Calculated properties

Compound, Space group, Case, Theory, Remark, Volume [Å³ per atom], measured
tetragonal Ga2Pd, "I4/mcm, No. 140", -, PET-MAD-S 1.6 (machine-learned potential), -, 16.1, -
tetragonal WCaS4, "I41/a, No. 88", -, DFT-PBEsol, -, 23.3, -
tetragonal NiTa, "P4/nmm, No. 129", "biaxial ε∥ = -0.75%, (001) plane", DFT-HSE06, -, 14.1, -
tetragonal Mo4Ta, "I4/mmm, No. 139", -, mBEEF, -, 15.7, -
trigonal Ge4Sn2SeTe5, "P3m1, No. 156", -, DFT-r2SCAN, -, 28.9, -
Ir2GeSb, Pmc21, -, optB86b-vdW, -, 17.6, -
SrCaNCl, R3m, -, optB86b-vdW+U, -, 20.6, -
monoclinic Ag2CuAu3, "C2/m, No. 12", +3% uniaxial deformation along [010], HSE12s+SOC, -, 16.7, -
tetragonal CoZr2, "I4/mmm, No. 139", -, DFT-HSE06, -, 19.1, CoZr2 (I4/mcm): volume 18.62 Å³/atom (diffraction)
tetragonal Sn2ZnMgAs4, "I-4, No. 82", "biaxial ε∥ = +1%, (100) plane", DFT-PBEsol, -, 26.5, -
rhombohedral Zn2CdAs2, "R-3m, No. 166", -, rev-vdW-DF2, -, 20.6, -
rhombohedral Ge5SSe3Te, "R3m, No. 160", -, DFT-PBEsol, doubtful: it relaxed to a cell whose proportions differ from the given one's by over 8%, 22.2, -
hexagonal Mg7Sb, "P-6m2, No. 187", -, DFT-r2SCAN, -, 22.6, -
orthorhombic Co5IrTa2, "Amm2, No. 38", -, r2SCAN+rVV10, -, 12.2, -
trigonal In3Co2, "P-3m1, No. 164", -, DFT (LDA), -, 16.7, -
orthorhombic Cd3S2Se, "Immm, No. 71", -, DFT (LDA), -, 20.1, -
ZrTi2Al2, P4/mbm, -, DFT-r2SCAN, -, 17.8, -
C40 CrSi2, P6222, +3% uniaxial strain along [11-20], DFT-HSE06, -, 11.7, unstrained CrSi2 (P6422): volume 12.02 Å³/atom (diffraction)
cubic Zr3As4, "I-43d, No. 220", -, PET-OMAD-S (machine-learned potential), -, 18.9, -
calcite-type ScBO3, -, -, PET-OMAD-S (machine-learned potential), -, 9.9, volume 9.93 Å³/atom (diffraction)
tetragonal Cu2ScInO2Te2, "P4mm, No. 99", -, DFT-r2SCAN, -, 17.8, -
monoclinic Mo2WS2Se4, "Cm, No. 8", -, PET-OMat-S+D3(BJ) (machine-learned potential), -, 19.0, -
MgTiO3, C2/m, -, DFT-PBEsol, -, 11.5, MgTiO3 (R-3): volume 10.25 Å³/atom (diffraction)
orthorhombic ZnMg3S2Te2, "Pmm2, No. 25", -, DFT-r2SCAN, -, 26.7, -
trigonal Al2Au2SeTe3, "P3m1, No. 156", -, r2SCAN+rVV10, doubtful: it relaxed to a cell whose proportions differ from the given one's by over 8%, 28.4, -
trigonal PbCs2F6, "P-3m1, No. 164", -, HISS, -, 20.4, -
monoclinic CdZn2Ge3As6, "C2, No. 5", -, DFT-PBEsol, -, 23.2, -
MnNi3Ga2, P-3m1, -0.75% biaxial strain in the (0001) plane, DFT-r2SCAN, -, 11.9, -
cubic CaNaRb2F6, "Fm-3m, No. 225", -, DFT-r2SCAN, -, 17.3, -
NbVN2, Pmm2, 2 + 2 superlattice, DFT-PBEsol, -, 9.5, -
trigonal Sc2YS3, "P-3m1, No. 164", -, DFT-r2SCAN, -, 18.8, -
rhombohedral Ni3C, -, "biaxial ε∥ = +2%, (10-10) plane", rev-vdW-DF2, -, 9.9, -